DFT results

| crystal | space group | system | expt. | functional | remark | computed smallest direct gap [eV] |
|---|---|---|---|---|---|---|
| As2LiO7Sc | C2, #5 | - | - | PBE | - | 3.554 |
| HgZnS2 | P2 | - | - | PBE | - | 0.772 |
| cubic PbTiO3 | Pm-3m | at 5 GPa | - | HSE06 | - | 2.669 |
| O5TaV | Pnma, #62 | - | - | HSE06 | - | 3.507 |
| GaO6Pb2Sb | P4/mmm, #123 | +2.25% uniaxial deformation along [110], cell otherwise fixed | - | HSE06@PBE | - | 1.682 |
| Al2GaInN4 | I-4, #82 | P = 7.5 GPa | - | GW (G0W0@PBE) | - | 3.573 |
| GeO8Si2Sn | P3, #143 | (0001) plane strained biaxially by +2.4% | - | HSE06@PBE | - | 5.366 |
| InGa2AlO6 | Cm | - | - | HSE06@PBE | - | 3.318 |
| ordered Hg0.25Zn0.75S | P3m1, #156 | - | - | B3LYP | - | 2.273 |
| 3R graphite (C) | - | C2/m symmetry prior to optimization | C (diamond, Fd-3m): smallest direct gap 7.12 eV (natural diamond, onset of direct absorption, optical absorption) | rev-vdW-DF2 | doubtful: the gap is so narrow that the bands may be crossed or inverted | 0.041 |
| w-BN | - | +3% axial strain in the [0001] direction | BN (hexagonal (layered), P63/mmc): smallest direct gap 6.42 eV (film, 300 K, photocurrent excitation spectroscopy) | r2SCAN | - | 8.084 |
| CaSO4 | F-43m | -2% uniaxial strain along [111] | - | r2SCAN | - | 5.715 |